First-principles data

As measured, CuAlSe2 (I-42d) has a band gap of 2.7 eV.
Task: estimate the HSE06+D3 result for chalcopyrite CuAlSe2 in I-42d.
Answer: calculated least direct gap 2.48 eV

Q: What does HSE06+D3 give for triclinic Ba2B10O17 in P-1?
A: The lattice constant a is 6.693 Å, the lattice constant b is 9.824 Å, the lattice constant c is 9.997 Å, the cell angle α is 76.72 degrees, the cell angle β is 83.08 degrees and the cell angle γ is 73.33 degrees.

Q: What does HSEsol give for Al2FeO4 spinel?
A: The spin moment of Fe is 3.28 μB.

Task: estimate the an optimally tuned hybrid with spin-orbit coupling result for orthorhombic KYTe2O6 in Pnma (on the r2SCAN structure).
Answer: calculated least direct gap 5.23 eV

Measurements on IrV (Cmmm) find a volume of 13.67 Å³/atom (diffraction).
Task: estimate the vdW-DF-cx result for alpha-IrV in Cmmm.
Answer: volume 13.4 Å³ per atom

Q: What does r2SCAN+D4 give for tetragonal CuLaOSe in P4/nmm?
A: The formation energy is -2.25 eV per atom.

In experiments on SrBi2O6 (P-31m), a = 5.541, c = 5.34 Å (diffraction).
Q: What does hybrid DFT (HSE06) give for SrBi2O6 in P-31m?
A: The lattice constant a is 5.541 Å and the lattice constant c is 5.393 Å.

As measured, UO2 (Fm-3m) has an ordered moment of 1.82 μB (for U, neutron diffraction).
Task: estimate the vdW-DF3-opt2 result for cubic UO2.
Answer: spin moment of U 1.68 μB

Q: What does r2SCAN0 give for La10OSe14 in I41/acd (on the r2SCAN+rVV10 structure)?
A: The calculated least direct gap is 3.25 eV.

When TeI4 (I41/amd) is measured, a = 16.12, c = 11.2 Å (tetragonal, X-ray diffraction).
Task: estimate the HSEsol result for tetragonal TeI4 in I41/amd.
Answer: lattice constant a 17.109 Å and lattice constant c 11.712 Å

Q: What does DFT (PBE) give for HfAg in P4/nmm?
A: The lattice constant a is 3.445 Å and the lattice constant c is 6.652 Å.

Q: What does rVV10 give for Rb3Ta2AsS11 in Cc?
A: The formation energy is -0.90 eV per atom.

Q: What does B3LYP give for orthorhombic Al2Fe3Si4 in Cmcm?
A: The formation energy is 0.04 eV per atom.

In experiments on ZnSe (F-43m), the formation enthalpy is -163 kJ/mol (298 K).
Task: estimate the BLYP result for zinc-blende ZnSe.
Answer: formation energy -0.77 eV per atom

In the lab, CaF2 (Fm-3m) shows a C44 of 34.7 GPa (fluorite, single crystal, 293 K, ultrasonic) and a C66 of 33.8 GPa (fluorite, single crystal).
Q: What does PBE0 give for CaF2 in Fm-3m?
A: The elastic constant C33 is 165 GPa, the elastic constant C44 is 32.7 GPa and the elastic constant C66 is 32.7 GPa.

Task: estimate the optB88-vdW result for cubic BiPdGd in F-43m.
Answer: elastic constant C33 123 GPa, elastic constant C44 34.3 GPa and elastic constant C66 34.3 GPa

In the lab, YF3 (Pnma) shows a volume of 11.96 Å³/atom (diffraction).
Q: What does optB86b-vdW give for orthorhombic YF3?
A: The volume is 12.1 Å³ per atom.

Experimentally, BaGa4Se7 (Pc) has a = 7.625, b = 6.511, c = 14.702 Å (X-ray diffraction, on the paper's own axes).
Q: What does B3LYP give for BaGa4Se7 in Pc?
A: The lattice constant a is 7.833 Å, the lattice constant b is 6.765 Å, the lattice constant c is 15.317 Å and the cell angle β is 120.65 degrees.

In experiments on MoBaO4 (I41/a), the bulk modulus is 56 GPa (scheelite, high-pressure synchrotron powder X-ray diffraction).
Q: What does PBEsol, under hydrostatic pressure give for scheelite-type MoBaO4?
A: The bulk modulus is 63 GPa.

In the lab, BaF2 (Fm-3m) shows a = 6.19 Å.
Task: estimate the PBE+D3 result for cubic BaF2.
Answer: lattice constant a 6.207 Å

In experiments on ZnS2 (Pa-3), a = 5.954 Å.
Task: estimate the r2SCAN-L result for ZnS2 in Pa-3.
Answer: lattice constant a 5.957 Å

Measurements on WNiBa2O6 (Fm-3m) find an ordered moment of 2.3 μB (perovskite, for Ni, neutron diffraction).
Q: What does BLYP give for cubic WNiBa2O6 in Fm-3m?
A: The spin moment of Ni is 1.56 μB.

Measurements on WB4 (hexagonal hP10, P63/mmc) find a bulk modulus of 262.5 GPa (single crystal, 295 K, single-crystal X-ray diffraction under pressure to 54 GPa).
Task: estimate the MS2 result for WB4 in P63/mmc.
Answer: bulk modulus 311 GPa

Q: What does DFT (PBE) give for monoclinic Nb2Cs3AsSe11 in Cc?
A: The calculated band gap is 1.16 eV.